Crystal	Symmetry	System	Theory	Atomic volume [Å³ per atom]	measured
GaAlNP	P3m1	-	SevenNet-l3i5 (machine-learned potential)	15	-
orthorhombic ordered LiCl0.5Br0.5	Amm2, orthorhombic	-	PET-OMat-S (machine-learned potential)	21	-
rhombohedral YSc2In2N5	R3m, rhombohedral	-1.5% biaxial strain in the (0001) plane	PET-MAD-S 1.6 (machine-learned potential)	12	-
monoclinic YScIn2N4	Cm, monoclinic	-	PBE	13	-
Pb2FeNbO6	P4/mmm	-0.75% biaxial strain in the (100) plane	PET-OMat-S (machine-learned potential)	13	-
rock-salt tantalum carbide	Fm-3m, cubic	+3% uniaxial strain along [001]	PET-MAD-S 1.6 (machine-learned potential)	11	unstrained TaC (Fm-3m): volume = 11.04 Å³/atom (diffraction)
monoclinic BiNbTe4	P2_1/m, monoclinic	at 3 GPa	rev-vdW-DF2	29	-
monoclinic ordered Ta0.5Nb0.5N	Cm, monoclinic	-3% biaxial strain in the (010) plane	PBEsol	12	-
CdZnS2	P-4m2	-	PET-MAD-S 1.6 (machine-learned potential)	22	-
monoclinic aluminum tantalate	Pc, monoclinic	-	PBEsol	10	AlTaO4 (C2/m): volume = 11.73 Å³/atom (diffraction)
monoclinic TaNbO5	Pm, monoclinic	at 8 GPa	LDA	12	-
orthorhombic NbW3S8	Pmm2, orthorhombic	+3.6% biaxial strain in the (010) plane	r2SCAN+D3(BJ)	19	-
hexagonal ordered MnSe0.5Te0.5	P-6m2, hexagonal	+1% biaxial strain in the (11-20) plane	PET-OMat-S (machine-learned potential)	22	-
orthorhombic KScZr2O6	Amm2, orthorhombic	at 16 GPa	r²SCAN	13	-
Na2AlBC2	P-6m2	-	MACE-MPA-0 (machine-learned potential)	12	-
trigonal zirconium disulfide	P-3m1, trigonal	-1.5% biaxial strain in the (0001) plane	PET-OMat-S+D3(BJ) (machine-learned potential)	21	-
tetragonal magnesium titanate	P4mm, tetragonal	-	MACE-MPA-0 (machine-learned potential)	13	MgTiO3 (R-3): volume = 10.25 Å³/atom (diffraction)
trigonal InGa5As6	P3m1, trigonal	-	PBEsol	24	-
tetragonal Mg2CdZnO4	P4/mmm, tetragonal	-	LDA	10	-
rhombohedral ordered Mg0.5Zn0.5O	R3m, rhombohedral	+2.4% biaxial strain in the (0001) plane	rigid-ion Morse (force field)	12	-
monoclinic ordered Ge0.5Si0.5O2	P2_1/c, monoclinic	-	rigid-ion Morse (force field)	9	-
tetragonal Y3Si2F	P-4m2, tetragonal	-	PBE	24	-
Pb3Ti2SiO9	P4/mmm	at 5 GPa	PBEsol	11	-
tetragonal Cd3SeTe2	I-4m2, tetragonal	+0.8% biaxial strain in the (001) plane	PBEsol	32	-